{"compound": "NiP2SiSe6", "space_group": "C2", "method": "rev-vdW-DF2", "calculated density [g cm⁻³]": 4.695, "average nearest-neighbor distance ⟨d_NN⟩ [Å]": 2.313, "cell parameter a [Å]": 6.260, "b-axis lattice constant [Å]": 10.90, "c-axis length [Å]": 6.776, "β (conventional cell) [degrees]": 107.7}
{"compound": "Be2Na2O3", "space_group": "P21/c", "method": "PBEsol", "theoretical direct band gap [eV]": 4.331}
{"compound": "AlB2Cr2 MAB phase", "method": "PBE", "calculated density [g cm⁻³]": 5.354, "average nearest-neighbor distance ⟨d_NN⟩ [Å]": 2.024, "cell parameter a [Å]": 2.922, "b-axis lattice constant [Å]": 11.05, "c-axis length [Å]": 2.931, "mean bond length between the Cr site and its 6 nearest neighbours [Å]": 2.171, "observed": "a = 2.939, b = 11.06, c = 2.971 Å (powder X-ray diffraction, on the paper's own axes)"}
{"compound": "rock-salt CTa", "space_group": "Fm-3m", "method": "revPBE", "bulk elastic modulus [GPa]": 321, "observed": "bulk modulus 330 GPa (298 K, isothermal)"}
{"compound": "BaO3Zr", "space_group": "P63/mmc", "method": "PBE", "cell volume per atom [Å³ per atom]": 17, "observed": "BaO3Zr (Pm-3m): volume 14.73 Å³/atom (diffraction)"}
{"compound": "AgF6FeK2", "space_group": "Fm-3m", "system": "+1% uniaxial strain along [111]", "method": "PBE", "remark": "not the ground state; doubtful", "harmonic mean of the directional hole effective masses [m0]": 1.173}
{"compound": "Al2GaN3", "space_group": "Pm", "system": "+1% uniaxial strain along [010], other dimensions held", "method": "HSE06@PBE", "theoretical bandgap energy [eV]": 4.2, "observed": "Al2GaN3 (alloy, P63mc): band gap 4.87 eV (film, optical transmittance and reflectance)"}
{"compound": "Li2O3Te", "space_group": "Cc", "method": "LDA", "theoretical bandgap energy [eV]": 2.6}
{"compound": "scheelite-type SrMoO4", "space_group": "I41/a", "method": "PBE", "cell parameter a [Å]": 5.463, "c-axis length [Å]": 12.19, "calculated density [g cm⁻³]": 4.518, "average nearest-neighbor distance ⟨d_NN⟩ [Å]": 1.923, "minimum first-shell distance around O [Å]": 1.784, "first-shell O bond distance (max.) [Å]": 1.784, "observed": "a = 5.39, c = 12.02 Å (tetragonal), density 4.662 g/cm³ (scheelite)"}
{"compound": "ordered Ge0.1Si0.9", "space_group": "I-4", "system": "-0.8% biaxial strain in the (001) plane", "method": "Tersoff (force field)", "cell volume per atom [Å³ per atom]": 20}
{"compound": "GeSc2SeTe3", "space_group": "Imm2", "system": "+1.6% uniaxial strain along [010]", "method": "PBE", "theoretical bandgap energy [eV]": 0.2}
{"compound": "CaLa2Ti", "space_group": "P-3m1", "method": "PET-OMAD-S (machine-learned potential)", "formation enthalpy [eV/atom]": 0.2}